* Cu (Fm-3m): DFT (PBE) density of states within about 0.4 eV of the Fermi level 0.318 states/eV per atom, shear modulus (Hill average) 51.18 GPa, Young's modulus (Hill average) 136.8 GPa, highest zone-centre vibration of the computed cell 238.3 cm⁻¹, Poisson's ratio (Hill average) 0.337, longitudinal speed of sound in a polycrystal 4.859 km/s; vs expt.: shear modulus = 46 GPa (99.90% pure), Young's modulus = 120 GPa (fcc), Poisson's ratio = 0.34 (polycrystal, 295 K), longitudinal speed of sound = 5010 m/s (298 K, rolled)
* ordered NbWS3.5Se0.5 (Pm), -3.6% [100] uniaxial strain, lateral dimensions fixed: PBE+D3(BJ) (remark: doubtful) density of states within about 0.4 eV of the Fermi level 0.450 states/eV per atom
* Hf3WTi2N6 (C2/m), using the Hf3ZrTi2N6 cell parameters: r2SCAN meta-GGA density of states within about 0.4 eV of the Fermi level 0.429 states/eV per atom
* ordered NiSi0.25Ge0.75 (Pmn2_1), +3% [001] uniaxial strain: WC density of states within about 0.4 eV of the Fermi level 0.336 states/eV per atom
* TaSiC2 (Pm), -2.25% [001] uniaxial strain: rev-vdW-DF2 density of states within about 0.4 eV of the Fermi level 0.335 states/eV per atom
* Ta3Mo3Al2C4 (P3m1): DFT (PBE) density of states within about 0.4 eV of the Fermi level 0.428 states/eV per atom
* Al6C5 (C2/m), using the Hf6C5 cell parameters: DFT (PBEsol) density of states within about 0.4 eV of the Fermi level 0.379 states/eV per atom
* α-Ta5Si3 (I4/mcm), +0.5% biaxial strain in the (001) plane: DFT-LDA density of states within about 0.4 eV of the Fermi level 0.364 states/eV per atom, energy relative to the unstrained cell 1.055 meV/atom, mean in-plane stress, positive in tension 2.217 GPa
* ordered Zr0.25Ti0.75Se2 (P-4m2): MS2 density of states within about 0.4 eV of the Fermi level 0.321 states/eV per atom
* ZrTa2C3 (C2/m), biaxial ε_∥ = +1.5%, (001) plane: revPBE density of states within about 0.4 eV of the Fermi level 0.296 states/eV per atom
* Nb5P6 (P6_3/mcm), biaxial ε_∥ = +1.5%, (0001) plane: DFT (PBE) density of states within about 0.4 eV of the Fermi level 0.462 states/eV per atom
* Hf3Ti2NbN6 (Amm2), +3% uniaxial strain along [100]: r2SCAN meta-GGA density of states within about 0.4 eV of the Fermi level 0.375 states/eV per atom
* GeSi3C3Sn (Pm), +1.5% [001] uniaxial strain: DFT (PBE) density of states within about 0.4 eV of the Fermi level 0.135 states/eV per atom, energy relative to the unstrained cell 2.241 meV/atom, uniaxial stress, positive in tension 3.233 GPa
* HfZr2TaSe8 (P2/m), -3.6% uniaxial strain along [001]: DFT-LDA density of states within about 0.4 eV of the Fermi level 0.298 states/eV per atom
* MnCoNi2 (Pmmm), -4.5% [001] uniaxial strain: r2SCAN meta-GGA density of states within about 0.4 eV of the Fermi level 0.836 states/eV per atom, largest spin moment on one atom 3.623 μB
* Re2MoO9 (P4/mmm): r2SCAN meta-GGA density of states within about 0.4 eV of the Fermi level 0.160 states/eV per atom